Computed values

- Cs4Na2Li2TeSe3 [Fmm2, #42], 1.5 GPa: WC volume 30 Å^3/atom
- hexagonal CdS, -1% uniaxial deformation along [0001]: DFT-r2SCAN volume 25 Å^3/atom; vs observed: unstrained CdS (P63mc): volume 25.12 Å³/atom (diffraction)
- Ta7Cr [Cmmm]: MS1 volume 17 Å^3/atom
- GaBF4 [I-42m, #121]: PET-MAD-S 1.6 (machine-learned potential) volume 15 Å^3/atom
- WSe3 [Imma, #74]: DFT-PBEsol volume 22 Å^3/atom
- epsilon-TiO: DFT-r2SCAN volume 10 Å^3/atom; vs observed: TiO (Fm-3m): volume 9.11 Å³/atom (diffraction)
- Ag2In [Pmmn, #59]: mBEEF volume 19 Å^3/atom
- CoPd5 [P-62m, #189], (10-10)-plane biaxial strain: +2.25%: DFT-HSE06 (remark: doubtful: the cells may be in different spin or electronic states, so their differences needn't come from the stated change) volume 15 Å^3/atom
- W [Pm-3n], +1.2% biaxial strain in the (110) plane: GFN1-xTB (tight binding) volume 18 Å^3/atom; vs observed: unstrained W (Pm-3n): volume 16.42 Å³/atom (diffraction)
- AuCdI3 [C2/m]: HSE06+D3(BJ) volume 33 Å^3/atom
- blue gold (AuIn2), -0.8% uniaxial deformation along [111]: PET-OMAD-S (machine-learned potential) volume 23 Å^3/atom; vs observed: unstrained AuIn2 (Fm-3m): volume 22.91 Å³/atom (diffraction)
- K3AuO2 [Ibam, #72]: DFT (LDA) volume 19 Å^3/atom
- LaFClI [R3m, #160]: PBEsol+D3(BJ) volume 26 Å^3/atom
- Sr3SnO4 [Amm2]: DFT-PBEsol volume 17 Å^3/atom
- Fr2AgBiCl6 [Fm-3m, #225]: optB88-vdW volume 32 Å^3/atom
- Mg2Al2S2Se3 [P-3m1, #164]: PBEsol+D3(BJ) volume 21 Å^3/atom
- Mg2Cd2HgSeTe4 [Cm], -1% biaxial strain in the (010) plane: PET-MAD-S 1.6+D3(BJ) (machine-learned potential) volume 32 Å^3/atom
- SrGaAlTe4 [P4/nbm]: r2SCAN+D3(BJ) volume 33 Å^3/atom
- ordered Cd0.75Hg0.25Te [Pm, #6]: DFT-PBEsol volume 34 Å^3/atom
- CaPtMnSi2 [I-4m2]: MACE-MPA-0 (machine-learned potential) volume 17 Å^3/atom
- D019 Fe3Sn [P63/mmc], +0.5% uniaxial strain along [1-100]: DFT-PBEsol volume 13 Å^3/atom; vs observed: unstrained Fe3Sn (P63/mmc): volume 13.98 Å³/atom (diffraction)
- ZnBiP [I212121, #24]: AM05 volume 23 Å^3/atom
- HgMg3O4 [P-4m2]: DFT-PBEsol volume 13 Å^3/atom
- TaCuNi [P63/mmc, #194]: DFT-HSE06 volume 13 Å^3/atom
- LaY3Pd4O10 [Pm]: DFT-r2SCAN volume 13 Å^3/atom
- Ba2LaZrO6 [C2/m, #12], -2.4% uniaxial deformation along [010]: DFT-HSE06 volume 17 Å^3/atom
- Bi2Se2Te [Immm, #71]: DFT-PBEsol volume 33 Å^3/atom; vs observed: Bi2Se2Te (R-3m): volume 29.43 Å³/atom (diffraction)
- BePbSb2 [I-42d, #122], (100)-plane biaxial strain: +1%: PET-OMAD-S (machine-learned potential) volume 29 Å^3/atom
- TeAsBr [P3m1, #156]: rVV10 volume 30 Å^3/atom
- LuScAs2O8 [I-4, #82]: DFT-PBEsol volume 11 Å^3/atom
- chalcopyrite LiInTe2 [I-42d], +2.4% biaxial strain in the (110) plane: PET-OMat-S (machine-learned potential) volume 35 Å^3/atom
- Hg3Te2Cl2 [I213, #199]: DFT-r2SCAN volume 30 Å^3/atom; vs observed: volume 29.01 Å³/atom (diffraction)